## monoclinic PbGeSSe [Pm], (001) biaxial strain, ε = -2.4%
PBE0 results
calculated band gap Eg: 1.5 eV

## CoCrO4 [Cmcm], +0.8% biaxial strain in the (010) plane
MACE-MPA-0 (machine-learned potential) results
mean atomic volume: 13 Å³/atom
lab value: unstrained CoCrO4 (Cmcm): volume 11.92 Å³/atom (diffraction)

## monoclinic W2Re2SeTe7 [Pm]
rev-vdW-DF2 results
avg. NN distance at the Re site (8 neighbors): 2.753 Å

## orthorhombic TiZrS3O [Amm2]
GGA-PBE results
calculated band gap Eg: 0.0 eV

## trigonal Au2ScGaS4 [P-3m1]
GGA-PBE results
calculated band gap Eg: 0.8 eV

## tetragonal MgSnO2 [P4mm]
HSE06@PBE results
calculated band gap Eg: 2.2 eV

## hexagonal Ta4WN5 [P-6m2], uniaxially strained by +1% along [0001]
PET-OMat-S (machine-learned potential) results
strain energy: 2.040 meV atom⁻¹
σ (uniaxial, tension positive): 5.934 GPa

## TaVNb2S8, isolated sheet, isotropic in-plane strain of -1.2%
GGA-PBE results
magnetization M: 0.1 μ_B/atom

## B2 RuTa
GGA-PBEsol results
remark: without LO-TO splitting
highest optical phonon frequency at Γ: 145 1/cm

## orthorhombic Ga3AlP2Sb2 [I2_12_12_1]
PBE+D3(BJ) results
remark: doubtful: it includes the strain energy of another functional's geometry
E_form: -0.2 eV atom⁻¹

## orthorhombic Ni4InGaSn2 [Pmmm]
GGA-PBEsol results
near-Fermi-level density of states (DOS, window half-width ≈ 0.2 eV): 0.331 states/eV per atom

## monoclinic diantimony trisulfide [C2/m], (001) biaxial strain, ε = -3%
vdW-DF-C09 results
mean atomic volume: 23 Å³/atom
lab value: unstrained Sb2S3 (Pnma): volume 24.37 Å³/atom (diffraction)

## MgSeO4 [Cmcm], on the lattice of MgCrO4
PBEsol+U results
calculated band gap Eg: 2.3 eV

## rhombohedral Ta2Ru2Ni3Si8 [R3m]
LDA results
calculated band gap Eg: 0.0 eV

## trigonal La5LuO9 [P3m1]
GGA-PBE results
mean atomic volume: 16 Å³/atom

## monoclinic TaSiC2 [Pm]
RPBE results
remark: doubtful: it includes the strain energy of another functional's geometry
E_form: 0.0 eV atom⁻¹

## trigonal ordered Ta0.5Nb0.5C [P3m1], in the TaNbN2 lattice
vdW-DF-cx results
near-Fermi-level density of states (DOS, window half-width ≈ 0.2 eV): 0.687 states/eV per atom

## orthorhombic CoGeVO4 [Pnma]
PBE+U results
maximum local spin moment: 2.710 μB

## kieserite-type MgH2SeO5 [C2/c]
PET-OMat-S (machine-learned potential) results
mean atomic volume: 11 Å³/atom

## tetragonal BaAgTeF [P4/nmm]
RPBE+D3 results
calculated smallest direct gap: 1.911 eV

## PbSiBi2 [R3m]
r2SCAN+rVV10 results
mean atomic volume: 34 Å³/atom

## orthorhombic CSi9 [Imm2]
GFN1-xTB (tight binding) results
mean atomic volume: 19 Å³/atom

## trigonal Ge5Si7 [P3m1]
PET-OMAD-S (machine-learned potential) results
incompressibility: 78 GPa

## rhombohedral B2NP [R3m], (0001) biaxial strain, ε = +3%
SevenNet-0 (machine-learned potential) results
mean atomic volume: 9 Å³/atom